CoPtPdRu (space group Pmmm) by LDA (VWN) => net spin moment 0.64 μ_B/atom
MoNiCu intermetallic (space group P3m1), on the lattice of CoNiCu by DFT-PBE => average nearest-neighbour interatomic distance 2.444 Å, mean distance d_avg of the 12 nearest atoms from the Mo site 2.542 Å
Rb12IClBr10 (space group C2/m), at 1.5 GPa by DFT-r2SCAN => V/N 33.0 Å³/atom
mercury phosphide Hg₃P₂ (space group Pn-3m) by DFT-PBEsol => formation energy per atom 0.42 eV per atom
Cs₂LiSbI₆ (space group Fm-3m) by DFT-PBEsol => V/N 41.0 Å³/atom
ordered Ga₀.₂₅Al₀.₇₅N (space group Cm), Cm order with 46% unlike pairs by SevenNet-0 (machine-learned potential) => formation energy per atom -1.22 eV per atom
cubic ZrO₂ (space group Fm-3m) by DFT-PBEsol => lowest optical phonon frequency at Γ (imaginary shown as negative) 255.3 cm^-1
Mn2CuAuIn8 (space group P422), +2% uniaxial strain along [110], other dimensions held by DFT-PBE => average nearest-neighbour interatomic distance 2.838 Å, shortest Mn–neighbor distance in the first coordination shell 2.796 Å, longest center-to-vertex distance in the Mn coordination polyhedron 2.964 Å
strontium titanium niobium oxide Sr₂TiNbO₆ (space group P4/mmm), -0.8% uniaxial strain along [100] by DFT-PBE => lattice constant c 8.021 Å, density 5.346 g/cm^3, average nearest-neighbour interatomic distance 2.143 Å, shortest Ti–neighbor distance in the first coordination shell 1.988 Å, longest center-to-vertex distance in the Ti coordination polyhedron 2.007 Å, average transverse strain 0.176 %
HfZrTa₃NbC₆ (space group Cm), +2.25% uniaxial strain along [001], other dimensions held by DFT-r2SCAN => calculated bandgap energy 0.00 eV
GeZrTi₂O₈ (space group Imm2) by SevenNet-0 (machine-learned potential) => V/N 11.1 Å³/atom
zirconium vanadium phosphide ZrVP (space group Pnma) by DFT-r2SCAN => V/N 15.3 Å³/atom; vs experiment: volume = 15.39 Å³/atom (diffraction)
copper indium aluminum selenide Cu₂InAlSe₄ (space group P-3m1) by r2SCAN+D3(BJ) => formation energy per atom -0.43 eV per atom
InAuSb2 (space group R3m) by PBE+D3(BJ) => electronic density of states near the Fermi level (within about 0.2 eV) 0.630 states/eV per atom, mean Fermi speed 6.018 10⁵ m/s, C11 58.65 GPa, C12 49.71 GPa, C13 47.76 GPa, C33 56.25 GPa
strontium lead nickel oxide SrPbNi₄O₆ (space group Cmmm) by DFT-PBE => electronic density of states near the Fermi level (within about 0.4 eV) 0.572 states/eV per atom, DOS spin polarization near EF -24.72 %, maximum site-projected spin moment 0.359 μ_B
Al₃PAs₂ (space group P3m1) by GFN1-xTB (tight binding) (remark: without LO-TO splitting) => highest optical phonon frequency at Γ 429 cm^-1
Ni6GaSi2 (space group P-62m) by DFT-PBEsol => formation energy per atom -0.51 eV per atom
ZrGe2S2O4 (space group P1) by DFT-PBEsol => formation energy per atom -1.65 eV per atom
GeGa₂Te₄ (space group I-4m2) by PET-OMat-S (machine-learned potential) => lowest optical phonon frequency at Γ (imaginary shown as negative) -96.01 cm^-1
hafnium niobium vanadium carbide HfNb₂VC₄ (space group R3m) by LAK => calculated bandgap energy 0.00 eV
ordered W₀.₂₅Mo₀.₇₅N (space group P2/m), -1.2% biaxial strain in the (010) plane by r2SCAN+D3(BJ)-ATM => electronic density of states near the Fermi level (within about 0.2 eV) 0.416 states/eV per atom
NiTi₂S₂Se₂ (space group C2/m) by revPBE => electronic DOS g(EF) 0.313 states/eV per atom
ScZn3B (space group Pm-3m) by DFT-PBEsol => V/N 14.3 Å³/atom
K2PtBr6 (space group Fm-3m), at 2 GPa by MACE-MPA-0 (machine-learned potential) => V/N 30.0 Å³/atom